DFT results

[HISS] orthorhombic Ga2Te5 (digallium pentatelluride) (space group Cmc21), two-dimensional crystal, 1 layer: calculated band-gap energy = 1.66 eV [experiment: Ga2Te5 (I4/m): smallest direct gap = 1.36 eV (film, optical absorption corrected for scattering)]
[LDA+U+SOC] monoclinic GdO2 (space group C2/m): calculated band-gap energy = 3.31 eV
[PBE0@PBE] rhombohedral K4HgP2(11-20) surface (space group R-3m), 5.6 Å film: calculated band-gap energy = 1.78 eV
[HSE06] Hf3Zr2MnGaSb2 (space group Amm2): calculated band-gap energy = 0.00 eV
[PBEsol] orthorhombic Mg8Au3Sn2(010) surface (space group Cmmm), 13.7 Å film: calculated band-gap energy = 0.00 eV
[HSE06] monoclinic HfZrTiNi4AsP3 (space group Pm): calculated band-gap energy = 0.00 eV
[HISS] CaPtAl2, (11-20) slab, about 9 Å thick (on the ordered crystal's own axes), with Mg for the outermost Al: calculated band-gap energy = 0.00 eV
[HSE06] Ti2NiZn5 (space group I4/mmm), (100) surface, 5.7 Å film: calculated band-gap energy = 0.00 eV
[PBEsol] orthorhombic Cs2MgZnTl2F8 (space group Amm2): calculated band-gap energy = 4.12 eV
[BEEF-vdW] orthorhombic Au6Cu5(001) surface (space group Immm), 17.8 Å film: calculated band-gap energy = 0.00 eV
[PBEsol+DMFT] tetragonal Nb8Co (space group I4/mmm): calculated band-gap energy = 0.00 eV
[vdW-DF2] monoclinic YAgSnTe3(001) surface (space group P21/m), 9.4 Å film: calculated band-gap energy = 1.09 eV
[PBEsol+DMFT] trigonal RbNiInCl6(11-20) surface (space group P312), 9.5 Å film: calculated band-gap energy = 3.43 eV
[PBEsol] Ca2AlF8, (100) slab, about 13 Å thick (on the ordered crystal's own axes): calculated band-gap energy = 0.00 eV
[HSE06] LaNiO3 (space group C2/c): calculated band-gap energy = 0.00 eV [experiment: LaNiO3 (R-3c): band gap = 0 eV (a metal, no gap)]
[HSE06] monoclinic Ag7Cu2(100) surface (space group C2/m), 17.3 Å film: calculated band-gap energy = 0.00 eV